HSE06+D3(BJ) predicts that rhombohedral CdSbSe3 (space group R-3) has a calculated Eg^dir of 1.536 eV and a reciprocal of the direction-averaged inverse hole effective mass of 0.556 m_0.

DFT-r2SCAN predicts that rhombohedral indium gallium aluminum nitride InGa3Al3N7 (space group R3m) has a conduction-band effective mass of 0.27 m_0.

EAM (force field) predicts that tetragonal Ni-Pt-Fe compound NiPt5Fe2 (space group I4/mmm) has a bulk modulus of 241 GPa.

DFT-PBEsol gives tetragonal MgPb2S2Se (space group I4/mmm) (remark: doubtful) an average high-frequency dielectric constant of 12.77 and a polarization-averaged long-wavelength refractive index of 3.573.

PET-OMAD-S (machine-learned potential) gives hexagonal rubidium yttrium thallium sulfide RbY2TlS4 (space group P-6m2) a ΔHf of -1.72 eV/atom.

DFT-r2SCAN predicts that tetragonal Zn-Mn-Sn compound ZnMnSn (space group P4/nmm) (remark: not the ground state) has a calculated band gap of 0.00 eV.

DFT-PBEsol predicts that K3VS2Se2 (space group Cmm2) has a static dielectric constant of 3.0.

optB86b-vdW predicts that hexagonal silver copper nickel oxide AgCuNi2O4 (space group P-6m2) has a magnetic moment per atom of 0.23 Bohr magnetons per atom.

HISS+SOC gives hexagonal Hf4InC2Se (space group P-6m2) a D(E) averaged from about 0.2 eV below to about 0.2 eV above EF of 0.131 states/eV per atom.

DFT-PBEsol predicts that RuCoNiAl3 (space group P4mm) (+1% biaxial strain in the (110) plane) has a D(E) averaged from about 0.2 eV below to about 0.2 eV above EF of 0.406 states/eV per atom, a strain energy Es of 2.991 meV per atom and a mean biaxial stress (tension positive) of 3.902 GPa.

r²SCAN+rVV10 predicts that rhombohedral Ag8SF6 (space group R-3) (ε_biax = +1.5% in the (10-10) plane) has a strain energy Es of 0.557 meV per atom and a mean biaxial stress (tension positive) of 0.390 GPa.

DFT-HSE06 predicts that trigonal tin mercury sulfide SnHgS2 (space group P3m1) (remark: doubtful: it relaxed to a cell whose proportions differ from the given one's by over 8%) has a calculated Eg^dir of 1.238 eV and a reciprocal of the direction-averaged inverse hole effective mass of 0.550 m_0.

r²SCAN+rVV10 predicts that TiCuZn (space group P4mm) has a ΔHf of -0.10 eV/atom.

r²SCAN+SOC predicts that tetragonal Mg-Cu-Ga compound Mg4CuGa (space group I422) (ε_biax = -3% in the (100) plane) has a D(E) averaged from about 0.2 eV below to about 0.2 eV above EF of 0.345 states/eV per atom and a mean biaxial stress (tension positive) of -1.915 GPa.

HSE06+D3(BJ) gives monoclinic AsSeBr (space group P2_1/m) a calculated band gap of 1.53 eV.

DFT-PBEsol gives hexagonal Ti-Ta-Al compound TiTaAl (space group P6_3/mmc) a ρ(300 K) of 27.9 μΩ·cm.

SCAN gives cubic Ba-Mg compound BaMg (space group Pm-3m) a D(E) averaged from about 0.2 eV below to about 0.2 eV above EF of 0.812 states/eV per atom and an average band velocity magnitude at EF of 5.262 10⁵ m/s.

evGW0@r²SCAN predicts that rhombohedral sodium scandium sulfide NaScS2 (space group R-3m) has a calculated band gap of 3.75 eV.

DFT-PBEsol predicts that rhombohedral BeZn3Se3Te (space group R3m) has a calculated band gap of 0.80 eV.

DFT-HSE06 predicts that trigonal Pb2SnS2Te (space group P-3m1) (+2.4% axial strain in the [0001] direction) has a calculated band gap of 0.41 eV.

DFT-r2SCAN gives In4BiSb3 (space group I4mm) a D(E) averaged from about 0.2 eV below to about 0.2 eV above EF of 0.311 states/eV per atom.

optB86b-vdW gives monoclinic In2Ga2Se3Te (space group Cm) a reciprocal of the direction-averaged inverse hole effective mass of 0.158 m_0.

DFT-r2SCAN gives orthorhombic Mg-Rh-Zn compound MgRhZn (space group Amm2) (+3% equibiaxial strain in (100), other strain components zero) a lowest optical phonon frequency at Γ (imaginary shown as negative) of 72.40 cm-1.

DFT-HSE06 gives beta1-Cu3Al (space group Fm-3m) (ε_biax = +1% in the (111) plane) (remark: without LO-TO splitting) a highest optical phonon frequency at Γ of 286 cm-1.

DFT (LDA) gives tetragonal calcium tin nitride CaSnN2 (space group I-42d) a lowest optical phonon frequency at Γ (imaginary shown as negative) of 160.0 cm-1.

PET-OMat-S (machine-learned potential) gives trigonal Mg-Sr-Au-Zn compound MgSrAu2Zn2 (space group P-3m1) a ΔHf of -0.55 eV/atom.

DFT-HSE06 predicts that wurtzite ZnTe (space group P63mc) (-1.5% uniaxial strain along [11-20]) has a calculated Eg^dir of 2.206 eV. As measured, ZnTe (P63mc) has a band gap of 2.3 eV (nanostructure, micro-photoluminescence of single nanowires at room temperature).

r²SCAN+rVV10 gives trigonal Mg-Y-Cu-Ga compound MgYCu2Ga2 (space group P-3m1) a ΔHf of -0.43 eV/atom.

MS2 predicts that tetragonal calcium silver zinc silicide CaAgZnSi2 (space group I-4m2) (remark: doubtful: it includes the strain energy of another functional's geometry) has a ΔHf of -0.22 eV/atom.

PBEsol+DMFT predicts that Zr2TiTe6 (space group R-3) has a largest long-lived d-shell local moment in the paramagnetic state of 0.104 Bohr magnetons, a highest instantaneous on-site magnetic moment of the d electrons of 1.526 Bohr magnetons and a quasiparticle mass enhancement of 1.070.

DFT-HSE06 predicts that tetragonal magnesium zinc oxide Mg2ZnO3 (space group P4_2/mmc) has a calculated Eg^dir of 3.727 eV.

DFT-PBEsol gives trigonal Rh-In compound Rh2In3 (space group P-3m1) a lowest optical phonon frequency at Γ (imaginary shown as negative) of 105.0 cm-1.